Calculations on AlB2-type Ga2Ca with r2SCAN yield a crystal density of 4.353 g/cm3, an average distance from each atom to its closest neighbor of 2.730 Å, a lattice parameter a of 4.244 Å, a c-axis lattice parameter of 4.391 Å and a mean distance d_avg of the 12 nearest atoms from the Ca site of 3.290 Å. As measured, it has a = 4.31, c = 4.31 Å (AlB2 type).
With PBE+D3(BJ), we obtain for BiSbSeTe2 in Cm a lattice parameter a of 20.14 Å, a b lattice parameter of 4.241 Å, a c-axis lattice parameter of 7.334 Å, a crystal density of 7.095 g/cm3, an average distance from each atom to its closest neighbor of 2.977 Å and an angle β between the conventional lattice vectors a and c of 96.27 °.
Calculations on chalcopyrite CuGaSe2 in I-42d (-0.8% biaxial strain in the (001) plane) with PET-OMAD-S (machine-learned potential) yield a lowest optical-branch frequency at the BZ center (negative for an imaginary mode) of 58.36 cm-1.
With SevenNet-0+D3(BJ) (machine-learned potential), we obtain for ScGaN2 in P3m1, #156 an atomic volume of 13 A^3/atom.
With HSE03, we obtain for a 2D form of SnS (+0.75% biaxial strain in its plane) a theoretical band gap Eg of 1.8 eV.
With r2SCAN, we obtain for AlScGa4N6 in Cm, #8 (-2.4% uniaxial strain along [001]) an atomic volume of 12 A^3/atom.
With r2SCAN, we obtain for Co3OsZr2 in R-3m, #166 a magnetic moment per atom of 0.6 μB per atom.
With rVV10, we obtain for Ca3H2I4 in I4/mmm, #139 (at 1.5 GPa) an atomic volume of 35 A^3/atom.
Calculations on α-Ti (+1.5% biaxial strain in the (0001) plane) with PBE yield a lowest optical-branch frequency at the BZ center (negative for an imaginary mode) of 137.3 cm-1.
With rigid-ion Morse (force field), we obtain for α-PbO2-type SnO2 in Pbcn, #60 (+2% biaxial strain in the (010) plane, other dimensions held) a strain energy per atom of 13.78 meV per atom and a mean in-plane stress (negative in compression) of 8.912 GPa.
Calculations on AsI3 in P-31m, #162 with PBE+D3(BJ) yield an atomic volume of 37 A^3/atom. In experiments on AsI3 (R-3), the volume is 40.19 Å³/atom (diffraction).
Calculations on MoB2 in P63/mmc, #194 with PBE yield an atomic volume of 9 A^3/atom. Measurements on MoB2 (P6/mmm) find a volume of 8.36 Å³/atom (diffraction).
With r²SCAN+rVV10, we obtain for Ti3TaTe8 in P-3m1, #164 an electronic density of states near the Fermi level (within about 0.4 eV) of 0.469 states/eV per atom.
With PBEsol, we obtain for VAg3O4 in C2/c, #15 (-0.75% biaxial strain in the (001) plane) a theoretical band gap Eg of 0.8 eV.
Calculations on NaLiGa2Se4 in C2221 with PBEsol yield an atomic volume of 25 A^3/atom.
With PBEsol, we obtain for Bi2Pt8Te in P4/mmm, #123 (at 4.5 GPa) a theoretical band gap Eg of 0.0 eV.
Calculations on Mo2W3Si10 in C2/m, #12 with PBE yield an atomic volume of 14 A^3/atom.
With PBE, we obtain for Nb3Ta2N5 in Amm2, #38 (remark: doubtful) an electronic density of states near the Fermi level (within about 0.2 eV) of 0.069 states/eV per atom.
Calculations on InCd2SbO2 in I4/mmm, #139 with PBE yield an electronic density of states near the Fermi level (within about 0.2 eV) of 0.137 states/eV per atom.
With HSE06, we obtain for a 2D form of NiO2 (+1.5% biaxial strain in its plane) (remark: doubtful: the step to a band edge, which was taken from another method's bands, may not hold here) a theoretical band gap Eg of 2.8 eV.
With PBEsol, we obtain for SnCuBaO4 in I4mm, #107 (at 10 GPa) a volumetric change of -6.461 %.
With PBE, we obtain for Sc2GaAl3N6 in Cm (+1% biaxial strain in the (100) plane) a lattice parameter a of 9.488 Å, a b lattice parameter of 4.372 Å, a c-axis lattice parameter of 6.074 Å, a crystal density of 4.503 g/cm3, an average distance from each atom to its closest neighbor of 2.074 Å and a shortest Al nearest-neighbour distance of 2.007 Å.
With GW (G0W0 from PBE), we obtain for Li5PS4Cl2 in Amm2, #38 (+0.75% uniaxial strain along [010]) a theoretical band gap Eg of 4.7 eV.
Calculations on Ge2SeTe in Cm, #8 (+1.2% shear strain between [100] and [010]) with PBEsol (remark: doubtful: a label or description may not fit the structure that was computed) yield a theoretical band gap Eg of 0.3 eV.